Simulation summary

## trigonal LiP (lithium monophosphide) [P3₂21, No. 154]
r2SCAN+D4 results
mean atomic volume: 16.0 Å³ per atom
measured: LiP (P21/c): volume 15.58 Å³/atom (diffraction)

## tetragonal Li₃Mg₄Ti₂Nb₃Ag₆Sn₂ [P4/mmm, No. 123]
r2SCAN results
mean atomic volume: 17.8 Å³ per atom

## orthorhombic SiC (silicon carbide) [Pbam, No. 55]
HSE06 results
mean atomic volume: 10.5 Å³ per atom
measured: SiC (R3m): volume 10.33 Å³/atom (diffraction)

## Be2W3O8 [P63mc]
r2SCAN results
mean atomic volume: 10.3 Å³ per atom

## tetragonal RbBaYWO₆ [P4₂/mmc, No. 131]
r2SCAN results
mean atomic volume: 14.7 Å³ per atom

## YMg3Hf12C4N12 [Im-3m]
r2SCAN results
mean atomic volume: 11.8 Å³ per atom

## trigonal LiRu₄RhPd₂ [P3̄m1, No. 164]
r2SCAN results
mean atomic volume: 13.7 Å³ per atom

## monoclinic CaICl (calcium chloride iodide) [C2/m, No. 12]
rev-vdW-DF2 results
mean atomic volume: 34.1 Å³ per atom

## tetragonal Li₆Mg₂ZnSi₃Te₁₂ [I4̄, No. 82]
r2SCAN results
mean atomic volume: 30.4 Å³ per atom

## orthorhombic Ag₄Au₂Bi [Cmcm, No. 63]
r2SCAN results
mean atomic volume: 19.7 Å³ per atom

## Ti7Ta [P-6m2]
r2SCAN results
mean atomic volume: 17.4 Å³ per atom

## tetragonal ordered BeGe₀.₅Si₀.₅N₂ [I4̄, No. 82]
HSE06 results
mean atomic volume: 8.7 Å³ per atom

## rhombohedral Bi₂SnS₄ [R3̄m, No. 166]
r2SCAN results
mean atomic volume: 26.5 Å³ per atom

## sulvanite-type Cu₃NbTe₄ [P4̄3m, No. 215]
HSE06 results
mean atomic volume: 27.3 Å³ per atom

## CsAcS2 [R-3m]
r2SCAN+rVV10 results
mean atomic volume: 34.6 Å³ per atom

## tetragonal BaPb₄O₅ [P4/n, No. 85]
HSE06 results
mean atomic volume: 23.4 Å³ per atom